Simulation summary

1. Ga3B3As4P2 (space group P3m1): PBEsol volume 17 Å³/atom
2. YCoZn$_{4}$ (space group F-43m, cubic): PET-MAD-S 1.6 (machine-learned potential) volume 15 Å³/atom
3. Heusler ZrRh2Sn (space group Fm-3m): WC volume 17 Å³/atom
4. CaYLi$_{2}$Ga$_{2}$ (space group P-3m1, trigonal): PBEsol volume 22 Å³/atom
5. C40 CrSi2 (space group P6222), -1% uniaxial strain along [11-20]: r2SCAN volume 12 Å³/atom; vs experiment: unstrained CrSi2 (P6422): volume 12.02 Å³/atom (diffraction)
6. Sc$_{6}$Ag$_{2}$Ga$_{3}$Sn (space group I4mm, tetragonal): PBEsol volume 19 Å³/atom
7. LiMnN (space group Pmn21): SevenNet-0 (machine-learned potential) (remark: doubtful: it relaxed to a cell whose proportions differ from the given one's by over 8%) volume 10 Å³/atom
8. C$_{4}$F$_{6}$ (space group R-3m, rhombohedral), at p = 6 GPa: HSE06+D3 volume 11 Å³/atom
9. TiCr$_{2}$Ag$_{9}$ (space group P4/mmm, tetragonal): MACE-MPA-0 (machine-learned potential) volume 18 Å³/atom
10. C4H10N2O4 (space group Pccn), -2% biaxial strain in the (010) plane: r²SCAN+D3(BJ)-ATM volume 8 Å³/atom; vs experiment: unstrained C4H10N2O4 (Pccn): volume 8.60 Å³/atom (293 K, diffraction)
11. Ti$_{2}$Ru$_{2}$CoCuAl$_{2}$ (space group P-4m2, tetragonal), P-4m2 chemical order, 100% hetero-pairs: r2SCAN volume 13 Å³/atom
12. In$_{3}$AlAs$_{2}$Sb$_{2}$ (space group P-4m2, tetragonal): PBEsol volume 30 Å³/atom
13. BaSr$_{2}$CaS$_{4}$ (space group Cmmm, orthorhombic), under biaxial strain of -3% in the (001) plane: PBEsol volume 26 Å³/atom
14. GeBiSbTe4 (space group P21/m): rev-vdW-DF2 volume 32 Å³/atom
15. MgMnSi (space group P4/nmm, tetragonal): SevenNet-0 (machine-learned potential) (remark: doubtful: it relaxed to a cell whose proportions differ from the given one's by over 8%) volume 15 Å³/atom
16. Nb$_{3}$GaN (space group Cmcm, orthorhombic): MACE-MPA-0 (machine-learned potential) volume 14 Å³/atom
17. Cs2PbO2 (space group P-1): PBEsol volume 28 Å³/atom
18. Sb (elemental antimony) (space group R-3m, rhombohedral): rev-vdW-DF2 volume 33 Å³/atom; vs experiment: Sb (Pm-3m): volume 31.55 Å³/atom (diffraction)
19. C$_{16}$H$_{4}$Cl$_{4}$N$_{4}$ (space group P-1, triclinic): r²SCAN+D3(BJ) volume 13 Å³/atom; vs experiment: volume 12.89 Å³/atom (296 K, diffraction)
20. MgGeO$_{2}$ (space group I4mm, tetragonal): vdW-DF3-opt2 volume 15 Å³/atom
21. PdNiGe2 (space group P21/m), at 12 GPa: SevenNet-0 (machine-learned potential) (remark: doubtful: it relaxed to a cell whose proportions differ from the given one's by over 8%) volume 14 Å³/atom
22. Pt2Mo-type VNi2 (space group Immm): PBEsol volume 11 Å³/atom; vs experiment: volume 11.57 Å³/atom (diffraction)
23. Y$_{2}$GaAl$_{4}$Si (space group Amm2, orthorhombic), under biaxial strain of -1.5% in the (001) plane: HSE06 volume 19 Å³/atom
24. PtCuPTe$_{2}$ (space group Cmc2$_{1}$, orthorhombic): optB88-vdW volume 23 Å³/atom
25. CrSn$_{12}$ (space group Im-3, cubic): r2SCAN volume 26 Å³/atom
26. 6H-Ba$_{3}$SrTa$_{2}$O$_{9}$, under biaxial strain of +0.8% in the (0001) plane: HSE06 volume 17 Å³/atom; vs experiment: unstrained Ba3SrTa2O9 (P63/m): volume 16.35 Å³/atom (diffraction)
27. SrMnWO$_{6}$ (space group P312, trigonal): PBEsol volume 13 Å³/atom
28. C$_{24}$H$_{28}$N$_{2}$O$_{4}$ (space group C2/c, monoclinic), at p = 1 GPa: rVV10 volume 8 Å³/atom; vs experiment: C24H28N2O4 (C2/c) at ambient pressure: volume 9.47 Å³/atom (173 K, diffraction)
29. chalcopyrite copper gallium selenide, under biaxial strain of -1.6% in the (110) plane: HSE06 volume 22 Å³/atom; vs experiment: unstrained CuGaSe2 (I-42d): volume 21.76 Å³/atom (293 K, diffraction)
30. Ta$_{3}$WAl$_{12}$ (space group Immm, orthorhombic), under biaxial strain of +3% in the (001) plane: SevenNet-l3i5 (machine-learned potential) volume 16 Å³/atom
31. Fe$_{5}$Co$_{2}$Pt (space group R3m, rhombohedral), under biaxial strain of +1.5% in the (0001) plane: HSE06 volume 13 Å³/atom
32. Cr$_{2}$VNb$_{2}$N$_{5}$ (space group P1, triclinic), chemically ordered, Cm: r2SCAN volume 10 Å³/atom